DFT results

At the DFT-PBEsol level, ScGaAl2O6 [R3m] shows a Debye characteristic temperature from elastic data of 697.5 K.

At the vdW-DF3-opt1 level, orthorhombic RhCu<sub>2</sub>Al<sub>4</sub> [Cmmm, No. 65] shows an atomic volume of 14.2 Å^3/atom.

At the DFT-PBEsol level, MgAu2ZnGa [P3m1] shows a calculated band gap of 0.00 eV.

According to PET-OMAD-S (machine-learned potential), GaAl2As3 [C2221] has a Hill-averaged shear modulus G<sub>H</sub> of 36.72 GPa, an E<sub>Hill</sub> of 92.93 GPa, a Poisson's ratio (Hill) of 0.265, an empirical-model Hv of 5.545 GPa, a v<sub>L</sub> (polycrystal) of 5.219 km s⁻¹ and an isotropic aggregate V<sub>S</sub> of 2.950 km s⁻¹.

At the DFT-PBEsol level, monoclinic ordered Ba<sub>0.25</sub>Sr<sub>0.5</sub>Ca<sub>0.25</sub>Te [P2/m, No. 10] (+0.5% biaxial strain in the (100) plane) shows a lowest optical-branch frequency at the BZ center (negative for an imaginary mode) of 45.23 1/cm, a relative permittivity ε<sub>r</sub> (electronic contribution, averaged over directions) of 6.406 and a directionally averaged long-wavelength refractive index of 2.531.

According to evGW0@PBEsol, trigonal Hg<sub>2</sub>Cd<sub>4</sub>S<sub>3</sub>Se<sub>3</sub> [P3m1, No. 156] (on the lattice of Hg2Zn4S3Se3) has a calculated band gap of 0.90 eV.

According to DFT-PBEsol, tetragonal MgLa<sub>3</sub>Y<sub>2</sub> [P4/mmm, No. 123] has a formation energy per atom of 0.00 eV/atom.

At the DFT (r2SCAN) level, monoclinic ordered BeZnTe<sub>0.5</sub>Se<sub>1.5</sub> [Pm, No. 6] (-2% biaxial strain in the (100) plane) (remark: without LO-TO splitting) shows a highest optical phonon frequency at Γ of 515 1/cm.

At the optB88-vdW level, trigonal HgTe [P3<sub>2</sub>21, No. 154] (+1% biaxial strain in the (11-20) plane) shows a calculated band gap of 0.43 eV. In the lab, unstrained HgTe (zincblende, F-43m) shows a band gap of 0.0 eV (298 K, zero-gap, direct).

At the PET-OMAD-S (machine-learned potential) level, cubic IrRhAgGa [F-43m, No. 216] shows a formation energy per atom of -0.02 eV/atom.

According to r²SCAN+D3(BJ)-ATM+SOC, monoclinic Pd<sub>5</sub>Zn [C2/m, No. 12] has a D(E) averaged from about 0.4 eV below to about 0.4 eV above E<sub>F</sub> of 1.063 states/eV per atom.

At the r²SCAN+rVV10 level, trigonal ordered Sn<sub>0.6</sub>Ge<sub>0.4</sub>S<sub>2</sub> [P-3m1, No. 164] (-2.4% biaxial strain in the (0001) plane) shows a perpendicular strain ε<sub>⊥</sub> along the (0001) normal of 1.681 %.

According to r²SCAN+D3(BJ), Sn2O3 [C2/m] (+2% biaxial strain in the (001) plane) (remark: without LO-TO splitting) has a highest optical phonon frequency at Γ of 682 1/cm.

According to r²SCAN+D3(BJ), monoclinic Cu<sub>2</sub>VTeS<sub>3</sub> [Cm, No. 8] has a D(E) averaged from about 0.4 eV below to about 0.4 eV above E<sub>F</sub> of 0.452 states/eV per atom, a maximum zone-centre phonon frequency ω<sub>max</sub> of the modelled cell of 474.3 1/cm and a ΔH<sub>mix</sub> relative to Cu<sub>2</sub>VS<sub>4</sub> (P-42m) and Cu<sub>2</sub>VTe<sub>4</sub> (P-42m) of -16.51 meV/atom.

At the SevenNet-l3i5+D3(BJ) (machine-learned potential) level, tetragonal AgH<sub>2</sub>N [P-42<sub>1</sub>m, No. 113] (remark: without LO-TO splitting) shows a highest optical phonon frequency at Γ of 3447 1/cm.

According to DFT (r2SCAN), monoclinic ordered ZnSe<sub>0.6</sub>S<sub>0.2</sub>Te<sub>0.2</sub> [Cm, No. 8] (+1% biaxial strain in the (001) plane) has a first-shell S bond distance (max.) of 2.396 angstrom and a perpendicular strain ε<sub>⊥</sub> along the (001) normal of -1.092 %.

According to DFT (r2SCAN), Pt2Co4AlGa5 [I4/mmm] has an atomic volume of 12.6 Å^3/atom.

At the DD-r²SCANH level, Y2S2Se [Immm] (+4.5% shear strain between [010] and [100]) shows a calculated direct gap E<sub>g</sub>,dir of 3.536 eV.

At the PET-OMAD-S+D3(BJ) (machine-learned potential) level, triclinic InPS<sub>3</sub>Se [P1, No. 1] (+3% uniaxial strain along [001], other dimensions held) shows an elastic strain energy of 3.256 meV/atom and a uniaxial stress (+ tensile, − compressive) of 1.439 GPa.

At the HISS level, rhombohedral Pt<sub>4</sub>Ag [R-3m, No. 166] shows an atomic volume of 15.4 Å^3/atom.

According to WC, Rb2SiCl6 [Fm-3m] has a calculated band gap of 2.96 eV.

According to DFT-PBEsol, orthorhombic CdMnSe<sub>2</sub> [Pmm2, No. 25] (remark: not the ground state; without LO-TO splitting) has a highest optical phonon frequency at Γ of 225 1/cm.

According to DFT (r2SCAN), trigonal TaHfMo<sub>4</sub> [P-3m1, No. 164] (on the lattice of TaNbMo4) has a (ρλ)_c of 7.090 10⁻¹⁶ Ω m².

At the DFT (r2SCAN) level, orthorhombic Fe<sub>5</sub>Co [Cmmm, No. 65] (on the lattice of Fe5Ir) shows a net spin moment of 2.56 μB per atom.

According to DFT-PBEsol, tetragonal Hf<sub>2</sub>Pd<sub>3</sub>Ag [P4mm, No. 99] (+0.5% uniaxial strain along [001]) has an atomic volume of 16.9 Å^3/atom.

At the PET-OMAD-S (machine-learned potential) level, TaW3Mo3Al [R3] shows a lowest optical-branch frequency at the BZ center (negative for an imaginary mode) of 106.3 1/cm.

At the DFT-PBEsol level, rhombohedral SnCd<sub>4</sub>Se<sub>2</sub>Te<sub>3</sub> [R3m, No. 160] shows a formation energy per atom of -0.35 eV/atom.

According to r²SCAN+D3(BJ), InBiS3 [C2/m] has a calculated direct gap E<sub>g</sub>,dir of 1.738 eV. Measurements on InBiS3 (Pnma) find a band gap of 1.3 eV (film, 500 nm, optical absorption).

According to DFT-PBEsol, Sc2HfAg [P4/mmm] (remark: without LO-TO splitting) has a highest optical phonon frequency at Γ of 193 1/cm.

At the DFT (r2SCAN) level, tetragonal Al<sub>3</sub>P<sub>2</sub>As [I-4m2, No. 119] shows an atomic volume of 21.2 Å^3/atom.

At the DFT-PBEsol level, tetragonal Fe<sub>2</sub>RuAl<sub>3</sub> [P4/mmm, No. 123] shows a unit-cell edge length a of 2.904 angstrom, a lattice parameter c of 8.626 angstrom, a density ρ of 6.703 g/cm^3 and a mean nearest-neighbor separation of 2.493 angstrom.

According to vdW-DF3-opt1, 1T-TiS<sub>2</sub> (+1% uniaxial strain along [11-20]) has a calculated band gap of 0.00 eV. In the lab, unstrained TiS2 (C6, P-3m1) shows an optical gap of 0.7 eV (298 K, Ti1+xS2, x near 0).